Calculations on RbNaGeAs2 in Ima2 with PBE yield an effective mass of electrons of 0.17 mₑ.
With PW91, we obtain for NaLiNb<sub>2</sub>O<sub>6</sub> in R3, rhombohedral (+1% equibiaxial strain in (0001)) (remark: doubtful: the k-points may have missed a band edge, or a crossing of bands) an effective mass of electrons of 1.47 mₑ.
Calculations on SrCaHf<sub>2</sub>O<sub>6</sub> in P4/mmm, tetragonal with PBE+U yield an effective mass of electrons of 0.48 mₑ.
Calculations on ordered W<sub>0.75</sub>Mo<sub>0.25</sub>Se<sub>2</sub> in P-6m2, hexagonal with PBE+D3(BJ) yield an effective mass of electrons of 0.50 mₑ.
Calculations on Si<sub>2</sub>GeO<sub>6</sub> in C222, orthorhombic with LDA yield an effective mass of electrons of 0.54 mₑ.
Calculations on SnSi<sub>2</sub>GeO<sub>8</sub> in P1, triclinic with PBEsol yield an effective mass of electrons of 0.62 mₑ.
With WC, we obtain for ScAlAs<sub>2</sub> in P3m1, trigonal an effective mass of electrons of 0.72 mₑ.
Calculations on SrAl2TiO6 in R32 with r²SCAN yield an effective mass of electrons of 1.51 mₑ.
Calculations on ordered Ge<sub>0.5</sub>Sn<sub>0.5</sub>O<sub>2</sub> in F-43m, cubic with PBEsol yield an effective mass of electrons of 0.29 mₑ.
Calculations on HfSiC<sub>2</sub> in P6<sub>3</sub>mc, hexagonal (-1.6% equibiaxial strain in (0001)) with optB88-vdW yield an effective mass of electrons of 0.30 mₑ.
With LDA, we obtain for a 2D sheet of MoSeTe (strained +1.2% along both in-plane axes) an effective mass of electrons of 0.51 mₑ.
With r²SCAN, we obtain for CdZnSSe in Pmm2, orthorhombic (under uniaxial strain of +3.6% in the [010] direction, other dimensions fixed) an effective mass of electrons of 0.14 mₑ.
Calculations on GeSi2 in C2/m (-1.5% uniaxial strain along [100]) with r²SCAN (remark: doubtful) yield an effective mass of electrons of 0.29 mₑ.
With r²SCAN, we obtain for Sn<sub>2</sub>SiGeO<sub>8</sub> in Immm, orthorhombic (+1% equibiaxial strain in (001)) an effective mass of electrons of 0.22 mₑ.
With PBE, we obtain for ordered Ga<sub>0.5</sub>Al<sub>0.5</sub>N in Cm, monoclinic ((001) plane strained biaxially by +2.4%, remaining dimensions unchanged) an effective mass of electrons of 0.21 mₑ.
With PBEsol, we obtain for ZnSO<sub>4</sub> (zinc sulfate) in F-43m, cubic (external pressure of 6 GPa) an effective mass of electrons of 0.53 mₑ.
With PBEsol, we obtain for In<sub>2</sub>GaAlO<sub>6</sub> in R3, rhombohedral an effective mass of electrons of 0.21 mₑ.
Calculations on Al<sub>3</sub>B<sub>5</sub>N<sub>8</sub> in Pmm2, orthorhombic with r²SCAN yield an effective mass of electrons of 0.66 mₑ.
With AM05, we obtain for Cs3BiSbBr9 in P3m1 (+1.12% shear strain between [11-20] and [1-100]) an effective mass of electrons of 0.37 mₑ.
With r²SCAN+D3(BJ), we obtain for beta-BiI in C2/m an effective mass of electrons of 0.20 mₑ. In experiments on it, the electron mass is 0.15 m_e (2.6e+18 carriers per cm³, in the basal plane, Shubnikov-de Haas cyclotron mass).
Calculations on Ca<sub>2</sub>BeF<sub>6</sub> in Immm, orthorhombic with PBE+D3(BJ) yield an effective mass of electrons of 0.59 mₑ.
Calculations on Cu<sub>2</sub>CaO<sub>2</sub> in C2/c, monoclinic (in the Cu<sub>2</sub>PbO<sub>2</sub> lattice) with PBE (remark: doubtful) yield an effective mass of electrons of 1.55 mₑ.
Calculations on NaBiHf<sub>2</sub>O<sub>6</sub> in I-42m, tetragonal with PBE yield an effective mass of electrons of 0.47 mₑ.
Calculations on TaNbO<sub>5</sub> in Pm, monoclinic (under uniaxial strain of +2% in the [001] direction, other dimensions fixed) with LDA (remark: doubtful) yield an effective mass of electrons of 0.71 mₑ.